DFT results

Formula	Symmetry	experimental value	Method	Remark	Result
tetrataenite (FeNi)	-	FeNi (alloy, Fm-3m): ordered moment = 2.6 μB (for Fe, neutron diffuse scattering); FeNi (fcc, Fm-3m): saturation magnetisation = 1.6 T	DFT (r2SCAN)	-	maximum magnetic moment on an individual atom 2.95 Bohr magnetons; saturation magnetization 1.85 T; Fermi-level spin polarization magnitude 55 %; E(lowest non-FM order) − E(FM) 137 meV per magnetic atom
Na2CoF4	Pbam	-	DFT (r2SCAN)	the magnetic order is undecided	maximum magnetic moment on an individual atom 2.59 Bohr magnetons; saturation magnetization 0.00 T; E(lowest non-FM order) − E(FM) 0.0 meV per magnetic atom
BaNi2	P21/m	-	r²SCAN+rVV10	-	maximum magnetic moment on an individual atom 0.51 Bohr magnetons; saturation magnetization 0.16 T; Fermi-level spin polarization magnitude 16 %; E(lowest non-FM order) − E(FM) 6 meV per magnetic atom
Sc2ZnN	P4/nmm	-	DFT (r2SCAN)	-	maximum magnetic moment on an individual atom 0.31 Bohr magnetons; saturation magnetization 0.21 T; Fermi-level spin polarization magnitude 45 %
CrMoSe2S2	Pmc21	-	r²SCAN+rVV10	-	maximum magnetic moment on an individual atom 1.71 Bohr magnetons; saturation magnetization 0.00 T; E(lowest non-FM order) − E(FM) -177 meV per magnetic atom
Ce2Ta3Nb3S12	R32	-	DFT (r2SCAN)	the magnetic order is undecided	maximum magnetic moment on an individual atom 1.02 Bohr magnetons; saturation magnetization 0.00 T
Pa2PbC	P-3m1	-	DFT (r2SCAN)	-	maximum magnetic moment on an individual atom 0.24 Bohr magnetons; saturation magnetization 0.00 T; Fermi-level spin polarization magnitude 0.00 %; E(lowest non-FM order) − E(FM) -6 meV per magnetic atom
K2Fe(SeO3)2	R-3m	-	r²SCAN+U	-	maximum magnetic moment on an individual atom 3.52 Bohr magnetons; saturation magnetization 0.00 T; E(lowest non-FM order) − E(FM) -5 meV per magnetic atom
AgPb2Cu2V3O12	I41/a	-	r²SCAN+U	the magnetic order is undecided	maximum magnetic moment on an individual atom 0.74 Bohr magnetons; saturation magnetization 0.00 T; E(lowest non-FM order) − E(FM) 0.0 meV per magnetic atom
MnGaAl2Sb3Se	R3m	-	hybrid DFT (HSE06)	-	maximum magnetic moment on an individual atom 4.47 Bohr magnetons; saturation magnetization 0.00 T; E(lowest non-FM order) − E(FM) -26 meV per magnetic atom
V2CSb	P63/mmc	-	DFT (r2SCAN)	-	maximum magnetic moment on an individual atom 0.69 Bohr magnetons; saturation magnetization 0.00 T; Fermi-level spin polarization magnitude 0.00 %; E(lowest non-FM order) − E(FM) -24 meV per magnetic atom
Pb8NiSi6O21	R-3c	-	DFT (r2SCAN)	the magnetic order is undecided	maximum magnetic moment on an individual atom 1.70 Bohr magnetons; saturation magnetization 0.00 T; E(lowest non-FM order) − E(FM) 0.0 meV per magnetic atom
Fe7TaO12	C2/m	-	DFT (r2SCAN)	the magnetic order is undecided	maximum magnetic moment on an individual atom 3.81 Bohr magnetons; saturation magnetization 0.16 T; Fermi-level spin polarization magnitude 74 %; E(lowest non-FM order) − E(FM) -248 meV per magnetic atom
TiNbTe4	P2/c	-	r²SCAN+rVV10	the magnetic order is undecided	maximum magnetic moment on an individual atom 0.52 Bohr magnetons; saturation magnetization 0.06 T; Fermi-level spin polarization magnitude 14 %; E(lowest non-FM order) − E(FM) 0.0 meV per magnetic atom
fct CoPt	-	ordered moment = 1.7 μB (for Co, on a powder), net moment = 1.2 μB/atom	DFT (r2SCAN)	-	maximum magnetic moment on an individual atom 2.20 Bohr magnetons; saturation magnetization 1.07 T; Fermi-level spin polarization magnitude 59 %; E(lowest non-FM order) − E(FM) 25 meV per magnetic atom
GdAsO	Imm2	-	DFT (r2SCAN)	-	maximum magnetic moment on an individual atom 6.84 Bohr magnetons; saturation magnetization 0.00 T; Fermi-level spin polarization magnitude 0.00 %; E(lowest non-FM order) − E(FM) -5 meV per magnetic atom
KO2	Immm	-	HSE06+D3	-	maximum magnetic moment on an individual atom 0.31 Bohr magnetons; saturation magnetization 0.00 T; E(lowest non-FM order) − E(FM) -1 meV per magnetic atom
Y5Ge2O12	C2/m	-	DFT (r2SCAN)	-	maximum magnetic moment on an individual atom 0.13 Bohr magnetons; saturation magnetization 0.05 T; Fermi-level spin polarization magnitude 99 %; E(lowest non-FM order) − E(FM) 6 meV per magnetic atom
D019 Fe3Sn	P63/mmc	ordered moment = 2.27 μB (single crystal, for Fe, 2 K, SQUID saturation magnetisation per Fe), saturation magnetisation = 1.48 T (300 K)	DFT (r2SCAN)	-	maximum magnetic moment on an individual atom 2.78 Bohr magnetons; saturation magnetization 1.64 T; Fermi-level spin polarization magnitude 32 %; E(lowest non-FM order) − E(FM) 49 meV per magnetic atom
CoRu3	P-6m2	-	DFT (r2SCAN)	-	maximum magnetic moment on an individual atom 1.82 Bohr magnetons; saturation magnetization 0.37 T; Fermi-level spin polarization magnitude 15 %; E(lowest non-FM order) − E(FM) 22 meV per magnetic atom
Li2La2Pr4Ga	I4/mmm	-	DFT (r2SCAN)	4f moments left out	maximum magnetic moment on an individual atom 0.15 Bohr magnetons; saturation magnetization 0.00 T; Fermi-level spin polarization magnitude 0.00 %
Ru2GeTe	Pmc21	-	r²SCAN+rVV10	-	maximum magnetic moment on an individual atom 0.31 Bohr magnetons; saturation magnetization 0.01 T; Fermi-level spin polarization magnitude 58 %
K2Nb2O5	P4/mmm	-	DFT (r2SCAN)	the magnetic order is undecided	maximum magnetic moment on an individual atom 0.32 Bohr magnetons; saturation magnetization 0.16 T; Fermi-level spin polarization magnitude 7 %; E(lowest non-FM order) − E(FM) 1 meV per magnetic atom
BaPbFeMoO6	R3m	-	DFT (r2SCAN)	-	maximum magnetic moment on an individual atom 3.74 Bohr magnetons; saturation magnetization 0.36 T; Fermi-level spin polarization magnitude 100 %; E(lowest non-FM order) − E(FM) 28 meV per magnetic atom